DFT results

BLYP predicts that NaSb (sodium antimonide) [P2$_1$/c] has a length of lattice vector a of 6.967 Å, a b lattice parameter of 6.475 Å, a c-axis lattice parameter of 12.971 Å and an interaxial angle β of 117.58 deg. As measured, it has a = 6.8, b = 6.34, c = 12.48 Å (experimental cell quoted from Crystal Structures 1, on the paper's own axes).

PBEsol gives the Mg-Cu compound Mg$_2$Cu [Fddd] a length of lattice vector a of 5.216 Å, a b lattice parameter of 8.922 Å and a c-axis lattice parameter of 18.153 Å. In the lab, it shows a = 5.284, b = 9.07, c = 18.25 Å (diffraction, on the paper's own axes).

r²SCAN gives delta-MoN [P63mc] a length of lattice vector a of 5.735 Å and a c-axis lattice parameter of 5.642 Å. As measured, MoN (P63mc) has a = 5.725, c = 5.608 Å (hexagonal, N superlattice).

HSEsol gives calcite (CaCO$_3$) a length of lattice vector a of 4.968 Å and a c-axis lattice parameter of 16.873 Å. As measured, it has a = 4.989, c = 17.062 Å (calcite, 299 K, X-ray powder diffraction).

HSEsol predicts that β-Nb$_3$Br$_8$ has a length of lattice vector a of 7.017 Å and a c-axis lattice parameter of 40.604 Å. As measured, it has a = 7.08, c = 38.975 Å (diffraction).

r2SCANh predicts that CaMgSi (calcium magnesium silicide) [Pnma] has a length of lattice vector a of 7.468 Å, a b lattice parameter of 4.432 Å and a c-axis lattice parameter of 8.262 Å. In the lab, it shows a = 7.482, b = 4.432, c = 8.313 Å (on the paper's own axes).

revTPSS gives PbCu$_2$O$_2$ (lead copper oxide) [C2/c] a length of lattice vector a of 8.033 Å, a b lattice parameter of 8.139 Å, a c-axis lattice parameter of 6.108 Å and an interaxial angle β of 133.43 deg. In the lab, PbCu2O2 (C2/c) shows a = 8.223, b = 8.289, c = 6.015 Å (diffraction, on the paper's own axes).

HSE06 gives BaSm$_2$CuO$_5$ (barium samarium copper oxide) [Pnma] a length of lattice vector a of 12.360 Å, a b lattice parameter of 5.746 Å and a c-axis lattice parameter of 7.306 Å. When it is measured, a = 12.405, b = 5.744, c = 7.283 Å (diffraction, on the paper's own axes).

BLYP gives the Co-V-Ga compound Co$_2$VGa [Fm-3m] a length of lattice vector a of 5.841 Å. In the lab, it shows a = 5.783 Å (L2_1 cubic full Heusler, 300 K, powder XRD).

r²SCAN gives trippkeite (CuAs$_2$O$_4$) a length of lattice vector a of 8.683 Å and a c-axis lattice parameter of 5.543 Å. Experimentally, CuAs2O4 (P42/mbc) has a = 8.57 Å (trippkeite, X-ray powder diffraction).

RPBE predicts that Rb2ZrF6 [P-3m1] has a length of lattice vector a of 6.451 Å and a c-axis lattice parameter of 5.200 Å. Experiment gives it a = 6.16, c = 4.82 Å (X-ray diffraction).

LAK gives monoclinic ZnAs$_2$ a length of lattice vector a of 9.429 Å, a b lattice parameter of 7.839 Å, a c-axis lattice parameter of 8.164 Å and an interaxial angle β of 102.44 deg. When it is measured, a = 9.287, b = 7.691, c = 8.01 Å (X-ray diffraction, on the paper's own axes).

BLYP predicts that SnGeS$_3$ [P2$_1$/c] (remark: it relaxed far from the starting structure) has a length of lattice vector a of 13.015 Å, a b lattice parameter of 11.404 Å, a c-axis lattice parameter of 7.107 Å and an interaxial angle β of 99.47 deg. In experiments on it, b = 10.22, c = 6.873 Å (on the paper's own axes).

vdW-DF2 predicts that Er$_2$CdS$_4$ spinel has a length of lattice vector a of 11.435 Å. Experimentally, Er2CdS4 (Fd-3m) has a = 11.135 Å (spinel).

HSE06 predicts that Ga$_4$SnSe$_7$ (gallium tin selenide) [Pc] has a length of lattice vector a of 7.617 Å, a b lattice parameter of 6.727 Å, a c-axis lattice parameter of 13.201 Å and an interaxial angle β of 106.12 deg. As measured, Ga4SnSe7 (Pc) has a = 7.577, b = 6.666, c = 13.023 Å (293 K, X-ray diffraction, on the paper's own axes).

HSE06+D3 predicts that chalcopyrite AgFeSe$_2$ has a length of lattice vector a of 5.883 Å and a c-axis lattice parameter of 10.803 Å.

PBE0 gives KIO4 [I41/a] a length of lattice vector a of 5.816 Å and a c-axis lattice parameter of 12.671 Å. When it is measured, a = 5.75, c = 12.63 Å (tetragonal).

r2SCAN+rVV10 predicts that CsCl-type RuGa has a length of lattice vector a of 2.990 Å. Experimentally, it has a = 3.01 Å (CsCl type).

vdW-DF2 gives tetragonal KO$_2$ [I4/mmm] a length of lattice vector a of 3.932 Å and a c-axis lattice parameter of 6.772 Å. Experiment gives it a = 5.72 Å (C11a type, tetragonal, face-centred tetragonal cell setting).

AM05 predicts that Hg$_2$SO$_4$ [P2/c] has a length of lattice vector a of 6.221 Å, a b lattice parameter of 4.662 Å, a c-axis lattice parameter of 8.590 Å and an interaxial angle β of 92.61 deg. Experiment gives Hg2SO4 (P2/c) a = 6.28, b = 4.427, c = 8.367 Å (X-ray diffraction, on the paper's own axes).

r²SCAN gives inverse spinel NiFe$_2$O$_4$ [Imma] a length of lattice vector a of 5.889 Å, a b lattice parameter of 5.888 Å and a c-axis lattice parameter of 8.268 Å.

optB88-vdW gives RbClO$_3$ [R3m] a length of lattice vector a of 6.044 Å and a c-axis lattice parameter of 8.051 Å. Measurements on it find a = 6.09, c = 8.13 Å (G0_7 type).

r2SCANh predicts that L12-ordered Mn$_3$Ir has a length of lattice vector a of 3.876 Å. Experiment gives it a = 3.82 Å (cubic, paramagnetic state).

r²SCAN gives HoVO4 [I41/amd] a length of lattice vector a of 7.090 Å and a c-axis lattice parameter of 6.250 Å. In the lab, it shows a = 7.06, c = 6.25 Å (diffraction).

HSEsol predicts that seligmannite PbCuAsS$_3$ has a length of lattice vector a of 7.559 Å, a b lattice parameter of 8.020 Å and a c-axis lattice parameter of 8.797 Å. Measurements on PbCuAsS3 (Pmn21) find a = 7.634 Å (X-ray back-reflection, on the paper's own axes).

rev-vdW-DF2 gives CrB-type YSi a length of lattice vector a of 4.261 Å, a b lattice parameter of 10.517 Å and a c-axis lattice parameter of 3.827 Å. Measurements on YSi (Cmcm) find a = 4.251, b = 10.526, c = 3.826 Å (on the paper's own axes).

B3LYP predicts that topaz-OH (Al$_2$SiO$_4$(OH)$_2$) [Pnma] has a length of lattice vector a of 9.002 Å, a b lattice parameter of 8.613 Å and a c-axis lattice parameter of 4.703 Å.

HSEsol gives Co$_3$S$_4$ (cobalt sulfide) [Fd-3m] a length of lattice vector a of 9.437 Å. As measured, it has a = 9.401 Å (linnaeite, spinel type, 298 K, X-ray diffraction).

BLYP gives merenskyite (PdTe$_2$) a length of lattice vector a of 4.180 Å and a c-axis lattice parameter of 5.621 Å. Measurements on it find a = 4.04, c = 5.11 Å (hexagonal).

r2SCANh gives EuIr$_2$Si$_2$ (europium iridium silicide) [I4/mmm] a length of lattice vector a of 4.099 Å and a c-axis lattice parameter of 10.195 Å. In experiments on it, a = 4.066, c = 10.022 Å (10 K, synchrotron powder diffraction).

vdW-DF3-opt2 gives Cu3Au-type PtCu$_3$ a length of lattice vector a of 3.702 Å. In experiments on it, a = 3.68 Å (cP4).

HSE06 predicts that LBO (LiB$_3$O$_5$) [Pna2$_1$] has a length of lattice vector a of 8.413 Å, a b lattice parameter of 7.338 Å and a c-axis lattice parameter of 5.207 Å. Experimentally, it has a = 8.439, b = 7.372, c = 5.195 Å (123 K, diffraction, on the paper's own axes).